DFT results

formula; space group; case; functional; remark; result; experiment
half-Heusler NbIrGe; F-43m; -; r2SCAN; -; "density 11.07 g/cm^3; E_hull (compound itself excluded from the hull) -200 meV/atom; atomization energy per atom 6.54 eV/atom"; -
Hg1 Te9; C2; -; r²SCAN+rVV10; -; magnetic moment per atom 0.00 μ_B/atom; -
NaBiTe2; Fd-3m; temperature: 300; Boltzmann equation in PET-MAD, on a structure that the potential relaxed and DFT didn't; -; "isotropic average of the lattice thermal conductivity κl at 300 K from MLP-based BTE calculations 0.89 W/mK; lattice thermal conductivity (LTC) along the highest-LTC direction, MLFF-based BTE, 300 K 0.89 W/mK; lattice thermal conductivity along the least conductive direction at 300 K (BTE, machine-learned potential) 0.89 W/mK; ratio of κL along the most conductive direction to that along the least conductive at 300 K (Boltzmann transport, ML interatomic potential) 1.00; MLIP-BTE average κ_lat at 300 K with no isotope scattering 0.89 W/mK; average phonon linewidth as a percentage of frequency at 300 K from a BTE calculation with a machine learning potential (MLP) 6.04 %"; NaBiTe2 (alloy, Fm-3m): thermal conductivity = 0.64 W/(m K) (300 K)
B1 C1 Cu1 F4 O2; C2; (131) facet; r²SCAN+U+rVV10; -; surface formation energy 0.12 J m⁻²; -
Hg2 Mo1 Se8 W3; P-3m1; -; r²SCAN+rVV10; -; formation energy from the elements -0.54 eV/atom; -
Ba10AgAuV6O24; P-3; -; r²SCAN+U; -; "density 5.14 g/cm^3; E_hull (compound itself excluded from the hull) 33 meV/atom"; -
B1 O3 W1; R-3c; temperature: 300, grain: 20; Boltzmann equation in the hybrid HSE06; without scattering by spins; "orientationally averaged κph at T = 300 K from the BTE with HSE06 force constants 28.58 W/mK; min. principal κL (300 K, BTE, HSE06) 28.29 W/mK; max/min LTC anisotropy at 300 K (DFT-HSE06 + BTE) 1.02; HSE06 mean phonon thermal conductivity κph from the Boltzmann transport equation at 300 K and 20 nm grain size 7.49 W/mK"; -
Al1 Ba3 Sb3; Cmce; -; an optimally tuned hybrid (PBE-based); -; "tuned short-range Hartree–Fock exchange fraction 30.7 %; spatial spread of the Wannier orbital on which the hybrid functional is tuned 4.74 Å²"; -
Na1 P3 Si1; P-42_1m; -; HSE06; -; "computed Eg^dir 1.57 eV; density 2.29 g/cm^3; E_hull (compound itself excluded from the hull) 61 meV/atom"; -
B3 Mo1 Os1; P6_3mc; -; r2SCAN; -; "shear modulus μ 227 GPa; tensile modulus 550 GPa"; -
Ca3 N7 Ti4; C2/m; -; r2SCAN; -; bulk modulus B 140 GPa; -
ZnBe2N2; R-3m; -; HSE06; -; cell volume per atom 8.9 Å³ per atom; -